Simulation summary

DFT (r2SCAN) predicts that ZrTiCr₂Ge₂ in Pmc2₁, no. 26 has a bulk elastic modulus of 118 GPa. DFT (r2SCAN) gives Nb₂N₃ in Immm, no. 71 a bulk elastic modulus of 263 GPa. As measured, Nb2N3 (Pnma) has a bulk modulus of 300 GPa (compression in a diamond anvil cell). r²SCAN+U gives ScMoO3 in R3c a bulk elastic modulus of 196 GPa. DFT (PBEsol) gives Ti4Cr2AlC5 in P63/mmc a bulk elastic modulus of 220 GPa. DFT (r2SCAN) gives YScO3 in R3c a bulk elastic modulus of 157 GPa. DFT (r2SCAN) gives Ti₆Cr₆SnGe₅ in P6̄, no. 174 a bulk elastic modulus of 114 GPa. DFT (r2SCAN) gives dilithium selenide in Pnma, no. 62 a bulk elastic modulus of 35 GPa. r²SCAN+U predicts that Al₂Mo₄O₉ in P321, no. 150 has a bulk elastic modulus of 207 GPa. DFT (r2SCAN) predicts that Y₆Fe₃Ni in Cm, no. 8 has a bulk elastic modulus of 54 GPa. DFT (r2SCAN) gives MnSnO3 in R3c a bulk elastic modulus of 183 GPa. Measurements on MnSnO3 (perovskite, Pnma) find a bulk modulus of 196 GPa (high-pressure phase, extrapolated to zero pressure, diamond-anvil powder XRD). DFT (r2SCAN) predicts that CuAlTeSe in Cc, no. 9 has a bulk elastic modulus of 63 GPa. DFT (r2SCAN) gives Nb₁₂CrMn₃ in Fm3̄, no. 202 a bulk elastic modulus of 159 GPa. DFT (r2SCAN) predicts that Mn₃Sb₈ in C2/c, no. 15 has a bulk elastic modulus of 52 GPa. DFT (r2SCAN) gives Ti8MnCu7 in P4mm a bulk elastic modulus of 132 GPa. DFT (r2SCAN) predicts that V₄Ni₂C in Fd3̄m, no. 227 has a bulk elastic modulus of 222 GPa. DFT (r2SCAN) gives Cs₂SiH₆ in Fm3̄m, no. 225 a bulk elastic modulus of 18 GPa.